Calculated properties

InKO2 [P63/mmc] (ε_biax = +2% in the (11-20) plane) was studied in LDA, where its calculated smallest valence-to-conduction band gap at the same k-point equals 2.240 eV.

Within SG4, ordered Ga0.4Al0.6Sb [R3m] is found to have a calculated smallest valence-to-conduction band gap at the same k-point of 0.578 eV.

SiGe [Amm2] was studied in B1WC, where its calculated smallest valence-to-conduction band gap at the same k-point equals 1.335 eV.

Al5InSb6 [P3m1] was studied in M06-HF, where its calculated smallest valence-to-conduction band gap at the same k-point equals 5.420 eV.

Within HSE06, rhombohedral barium metatitanate (ε_biax = +2.4% in the (0001) plane) is found to have a calculated smallest valence-to-conduction band gap at the same k-point of 4.564 eV. Experimentally, unstrained BaTiO3 (P4mm) has a smallest direct gap of 3.05 eV (298 K, optical absorption).

Within HSE06, CN2O2Y2 [P-3m1] is found to have a calculated smallest valence-to-conduction band gap at the same k-point of 5.228 eV.

indium gallium zinc oxide [R3m] (ε_biax = -3% in the (11-20) plane) was studied in HSE06, where its calculated smallest valence-to-conduction band gap at the same k-point equals 3.057 eV. As measured, unstrained InGaZnO4 (R-3m) has a band gap of 3.27 eV (powder, optical gap).

Within HLE17, tetragonal zirconium(IV) oxide (ε_biax = +1% in the (100) plane) is found to have a calculated smallest valence-to-conduction band gap at the same k-point of 4.340 eV. In the lab, ZrO2 (tetragonal, P42/nmc) shows a smallest direct gap of 5.87 eV (film, nanostructure, 5 nm layers in Al2O3 nanolaminate, Al2O3 absorption subtracted, optical transmission and reflection).

Cd4HgSTe4 [R3m] was studied in HISS, where its calculated smallest valence-to-conduction band gap at the same k-point equals 1.046 eV and its hole eff. mass (directional harmonic avg.) equals 0.218 m_0.

Be2CdSe5Zn2 [R3m] was studied in TASK, where its calculated smallest valence-to-conduction band gap at the same k-point equals 2.918 eV.

Within r2SCAN, Pb3SeTe3Zn [Cm] is found to have a calculated smallest valence-to-conduction band gap at the same k-point of 0.910 eV.

HgS6Te2Zn7 [P3m1] was studied in HSE06, where its calculated smallest valence-to-conduction band gap at the same k-point equals 0.941 eV.

perovskite potassium zinc trifluoride [Pm-3m] (ε_biax = +3% in the (001) plane) was studied in evGW0@PBEsol, where its calculated smallest valence-to-conduction band gap at the same k-point equals 9.504 eV.

Br2Cl2Cs2Pt [Pmm2] was studied in HSE06, where its calculated smallest valence-to-conduction band gap at the same k-point equals 3.380 eV, its modulus of rigidity (Hill average) equals 5.32 GPa, its E_VRH equals 13.35 GPa, its νH equals 0.254, its polycrystalline longitudinal elastic wave velocity vl equals 2.011 km s⁻¹ and its transverse elastic wave velocity in the polycrystal equals 1.154 km s⁻¹.

Within HSE06, AlAsInP [Pmm2] is found to have a calculated smallest valence-to-conduction band gap at the same k-point of 1.892 eV.

OS3Zn4 [Pmn21] was studied in LDA, where its calculated smallest valence-to-conduction band gap at the same k-point equals 1.436 eV.

Within DD-RSH-CAM, ordered Zn0.5Cd0.5At2 [P2221] is found to have a calculated smallest valence-to-conduction band gap at the same k-point of 3.199 eV.

Hf3Pt2SSe9 [P3m1] (+1% strain along [1-100], no Poisson relaxation) was studied in HSE06, where its calculated smallest valence-to-conduction band gap at the same k-point equals 1.621 eV.

Ag2O4SiZn [Pc] was studied in HSE12, where its calculated smallest valence-to-conduction band gap at the same k-point equals 2.812 eV.

CsScSe2 [C2/c] was studied in GW (G0W0 from HSE06), where its calculated smallest valence-to-conduction band gap at the same k-point equals 4.359 eV.

tungsten tetrachloride oxide [I4] was studied in HSE06, where its calculated smallest valence-to-conduction band gap at the same k-point equals 2.997 eV.

Within TASK, AcHNaSb [P-6m2] (uniaxial strain ε = +2% along [0001]) is found to have a calculated smallest valence-to-conduction band gap at the same k-point of 1.871 eV.

Within HSE12s, AsAuBaCa [F-43m] (keeping the BaCaAuSb lattice) is found to have a calculated smallest valence-to-conduction band gap at the same k-point of 1.128 eV.

Within B1WC, bismuth oxyselenide [I4/mmm] (ε_biax = -3% in the (110) plane) is found to have a calculated smallest valence-to-conduction band gap at the same k-point of 2.298 eV, an energy relative to the unstrained structure of 21.77 meV atom⁻¹ and an average of the two in-plane principal stresses (tension taken as positive) of -6.649 GPa.

Within B1WC, Br2Cs [C2/m] (keeping the FrBr2 lattice) is found to have a calculated smallest valence-to-conduction band gap at the same k-point of 3.207 eV.

Cd4SSeTe2 [P3m1] was studied in r2SCAN+D3(BJ), where its calculated smallest valence-to-conduction band gap at the same k-point equals 0.597 eV.

CdCsLiS2 [I-4m2] was studied in PBEsol+D3(BJ), where its calculated smallest valence-to-conduction band gap at the same k-point equals 2.342 eV.

Within TPSSh, Ge3O8Pb [P2/m] (keeping the SnGe3O8 lattice) is found to have a calculated smallest valence-to-conduction band gap at the same k-point of 1.890 eV.

Within HSE06, As2MgO6 [P-31m] (-2.4% strain along [11-20], no Poisson relaxation) is found to have a calculated smallest valence-to-conduction band gap at the same k-point of 5.989 eV and a uniaxial stress (tension positive) of -9.928 GPa.

BaPb3S4 [Cmmm] was studied in MN15, where its calculated smallest valence-to-conduction band gap at the same k-point equals 2.712 eV.

barium hexafluorostannate [Fm-3m] was studied in DD-r2SCANH+SOC, where its calculated smallest valence-to-conduction band gap at the same k-point equals 12.88 eV.

Within HSE06, ScInAl2O6 [P-3m1] is found to have a calculated smallest valence-to-conduction band gap at the same k-point of 4.886 eV.